monoclinic TiSnPb2O6 [P21/c, #14], +3% biaxial strain in (001), no Poisson relaxation; PBEsol (remark: doubtful); directionally averaged hole effective mass (harmonic mean): 0.986 mₑ; elastic strain energy: 26.67 meV atom⁻¹
monoclinic K2As4S7 [C2/c, #15], same cell size and shape as K2Sb4S7; r2SCAN; directionally averaged hole effective mass (harmonic mean): 2.312 mₑ
orthorhombic ordered Hf0.5Ti0.5O2 [Pnc2, #30]; PBEsol; directionally averaged hole effective mass (harmonic mean): 1.642 mₑ
hexagonal ordered YIn0.5Ga0.5O3 [P-6m2, #187], uniaxial strain ε = +2% along [1-100]; WC; directionally averaged hole effective mass (harmonic mean): 1.118 mₑ
monoclinic Sn4AsF4Cl [Cm, #8]; LDA (remark: doubtful); directionally averaged hole effective mass (harmonic mean): 0.433 mₑ
R-manganese dioxide; PBE; directionally averaged hole effective mass (harmonic mean): 1.767 mₑ; maximum spin magnetic moment on a single atom: 2.596 μB; vs experiment: MnO2 (P42/mnm): ordered moment 2.34 μB (for Mn)
tetragonal calcium tungstate [I41/a, #88], at 6 gigapascals; PBE (remark: doubtful); directionally averaged hole effective mass (harmonic mean): 2.099 mₑ
ilmenite-type MnGeO3 [R-3]; PBE; directionally averaged hole effective mass (harmonic mean): 2.345 mₑ; maximum spin magnetic moment on a single atom: 4.486 μB; vs experiment: ordered moment 4.6 μB (for Mn, 4.2 K, time-of-flight neutron powder diffraction)
W4SeTe7 [P3m1], -3% uniaxial strain along [1-100]; rev-vdW-DF2 (remark: doubtful); directionally averaged hole effective mass (harmonic mean): 0.640 mₑ; elastic strain energy: 10.04 meV atom⁻¹
orthorhombic tantalum pentoxide [Pmmn, #59], +0.5% equibiaxial strain in (100); PBE; directionally averaged hole effective mass (harmonic mean): 2.177 mₑ
hexagonal antimony triiodide [P63, #173], uniaxial strain ε = -1.2% along [11-20]; r²SCAN+D3(BJ); directionally averaged hole effective mass (harmonic mean): 3.609 mₑ; elastic strain energy: 0.314 meV atom⁻¹; longitudinal stress in uniaxial tension (+) or compression (−): -0.191 GPa
ordered Sn0.375Ge0.625S0.5Se0.5, nanosheet, +1% in-plane biaxial strain; PBEsol; directionally averaged hole effective mass (harmonic mean): 0.226 mₑ; elastic strain energy: 1.289 meV atom⁻¹; average in-plane stress (tensile positive): 1.118 N/m
trigonal Ga2AlIn3N6 [P31m, #157], uniaxial strain ε = -3% along [0001]; PBE; directionally averaged hole effective mass (harmonic mean): 0.333 mₑ
monoclinic Cd6STe5 [Cm, #8]; PBE; directionally averaged hole effective mass (harmonic mean): 0.156 mₑ
rhombohedral cadmium metastannate [R32, #155], +3% equibiaxial strain in (11-20); r2SCAN (remark: doubtful); directionally averaged hole effective mass (harmonic mean): 1.473 mₑ
tetragonal ordered Mg0.4Zn0.6O [I-4m2, #119]; LDA; directionally averaged hole effective mass (harmonic mean): 0.817 mₑ
orthorhombic ordered PbZr0.5Ti0.5O3 [Pmm2, #25], -0.75% equibiaxial strain in (001); SCAN (remark: doubtful); directionally averaged hole effective mass (harmonic mean): 0.530 mₑ
SnBiSbS4, nanosheet; r2SCAN (remark: doubtful); directionally averaged hole effective mass (harmonic mean): 0.923 mₑ
tetragonal Zr2HfSiO8 [I-4, #82], at 15 gigapascals; WC; directionally averaged hole effective mass (harmonic mean): 1.957 mₑ
tetragonal Zr2PbBaO6 [P4/mmm, #123], under uniaxial strain of +3% in the [110] direction, other dimensions fixed; PBEsol (remark: doubtful); directionally averaged hole effective mass (harmonic mean): 1.536 mₑ
Hf2IrAgSn2 [R3m], +0.8% uniaxial strain along [1-100]; SCAN; directionally averaged hole effective mass (harmonic mean): 0.381 mₑ
triclinic Se5S [P1, #1], uniaxial strain ε = -2% along [001]; rev-vdW-DF2 (remark: doubtful); directionally averaged hole effective mass (harmonic mean): 0.269 mₑ
ordered In0.5Ga0.5S, nanosheet, -1% in-plane biaxial strain; PBE (remark: doubtful); directionally averaged hole effective mass (harmonic mean): 3.762 mₑ
monoclinic ordered MoSe1.25S0.75 [Cm, #8], uniaxial strain ε = +1% along [010]; LDA; directionally averaged hole effective mass (harmonic mean): 0.870 mₑ; elastic strain energy: 1.099 meV atom⁻¹; longitudinal stress in uniaxial tension (+) or compression (−): 1.850 GPa
orthorhombic ordered Tl3Si0.5Ge0.5F7 [Cmmm, #65], at 1.5 gigapascals; r2SCAN; directionally averaged hole effective mass (harmonic mean): 1.171 mₑ
cubic TiHfSnBaO6 [F-43m, #216]; PBE; directionally averaged hole effective mass (harmonic mean): 0.865 mₑ
Li8SiGeO8 [Amm2], +1.6% uniaxial strain along [010]; PBE; directionally averaged hole effective mass (harmonic mean): 2.588 mₑ
orthorhombic Ti2PbBaO6 [Pmm2, #25], -1.6% equibiaxial strain in (010); PBE (remark: doubtful: it relaxed to a cell whose proportions differ from the given one's by over 8%); directionally averaged hole effective mass (harmonic mean): 1.401 mₑ; elastic strain energy: 3.026 meV atom⁻¹; average in-plane normal stress (+ tensile, − compressive): -2.049 GPa
Cd3S2Se [P31m]; PBE; directionally averaged hole effective mass (harmonic mean): 0.284 mₑ
GeSi3O8 [P-4], +1% uniaxial strain along [100]; PBEsol (remark: doubtful); directionally averaged hole effective mass (harmonic mean): 5.091 mₑ
BiAl3O6 [R3]; PBEsol; directionally averaged hole effective mass (harmonic mean): 1.871 mₑ
rhombohedral Pb2F3Cl [R3m, #160]; r2SCAN (remark: doubtful); directionally averaged hole effective mass (harmonic mean): 3.878 mₑ